Simulation summary

KSiBO$_{4}$ [I$\bar{4}$] / DFT-HSE06 / calculated band gap: 7.19 eV
Cs$_{2}$TeF$_{6}$ [P6$_{3}$mc] / DFT-HSE06 / calculated band gap: 5.67 eV
tin thiohypodiphosphate [Pc] / r²SCAN+rVV10 / calculated band gap: 2.13 eV
Cs$_{3}$SbO$_{4}$ [Pmmn] / DFT-HSE06 / calculated band gap: 4.53 eV
Y$_{2}$Ni$_{2}$O$_{7}$ [Fd$\bar{3}$m] / DFT-r2SCAN / calculated band gap: 0.81 eV
KYTiO$_{4}$ [P$\bar{4}$2$_{1}$m] / DFT-HSE06 / calculated band gap: 4.10 eV
K$_{2}$Zr$_{11}$NbTe$_{8}$ [Amm2] / DFT-r2SCAN / calculated band gap: 0.00 eV
yttrium metaborate [Ibam] / DFT-r2SCAN / calculated band gap: 5.64 eV
Pt$_{2}$PdSi [I4/mcm] / DFT-r2SCAN / calculated band gap: 0.00 eV
Ba2CdB6O12 [R-3] / r²SCAN+rVV10 / calculated band gap: 5.16 eV; vs experiment: band gap 4.59 eV (powder, UV-vis-NIR diffuse reflectance)
UTaO5F [P-1] / r²SCAN+rVV10 / calculated band gap: 2.30 eV
Ba$_{3}$Ga$_{2}$O$_{5}$Br$_{2}$ [I4/mmm] / DFT-HSE06 / calculated band gap: 2.69 eV
NaLi$_{4}$Cl$_{5}$ [R$\bar{3}$m] / DD-RSH-CAM / calculated band gap: 9.33 eV
LiPbF3 [R3m] / DFT-HSE06 / calculated band gap: 5.66 eV
URuAl [P$\bar{6}$2m] / DFT-r2SCAN / calculated band gap: 0.00 eV; vs experiment: band gap 0 eV (ZrNiAl type, a metal, no gap)
KAuH$_{2}$ [P4/mmm] / DFT-HSE06 / calculated band gap: 1.30 eV
YGeCl$_{5}$ [P2$_{1}$/m] / DFT-HSE06 / calculated band gap: 4.97 eV
KLaGeSe$_{4}$ [P2$_{1}$] / DD-RSH-CAM with spin-orbit coupling / calculated band gap: 3.04 eV
rock-salt cobalt(II) oxide / r²SCAN+U / calculated band gap: 2.67 eV
Th$_{2}$N$_{2}$Se [P$\bar{3}$m1] / DFT-HSE06 / calculated band gap: 2.34 eV
Gd$_{2}$Os$_{2}$I [P$\bar{6}$m2] / DFT-r2SCAN / calculated band gap: 0.00 eV
orthorhombic indium vanadate / DFT-r2SCAN / calculated band gap: 3.60 eV
ThRuTe [P4/nmm] / DFT-HSE06 / calculated band gap: 0.00 eV
RbLaS2 (rubidium lanthanum sulfide) [R-3m] / DFT-HSE06 / calculated band gap: 3.47 eV; vs experiment: RbLaS2 (R-3m): band gap 3.84 eV (doped, band edge in photoluminescence excitation)
LuCoIr$_{2}$B$_{2}$ [Cmmm] / DFT-r2SCAN / calculated band gap: 0.00 eV
InTaS$_{2}$ [P$\bar{6}$m2] / DFT-r2SCAN / calculated band gap: 0.00 eV
LiRe2Al3 [P4/mmm] / r²SCAN+rVV10 / calculated band gap: 0.00 eV
Hf$_{2}$PdH$_{2}$ [I4/mmm] / DFT-r2SCAN / calculated band gap: 0.00 eV
ThCr2Si2-type BaRu$_{2}$As$_{2}$, no spin / DFT-r2SCAN / calculated band gap: 0.00 eV; vs experiment: BaRu2As2 (I4/mmm): band gap 0 eV (metallic, no gap)
HfNiPb [F-43m] / r²SCAN+rVV10 / calculated band gap: 0.34 eV
NaLaTiO4 [P4/nmm] / DFT-r2SCAN / calculated band gap: 3.02 eV
SrCa$_{3}$O$_{4}$ [Cmmm] / DFT-HSE06 / calculated band gap: 5.06 eV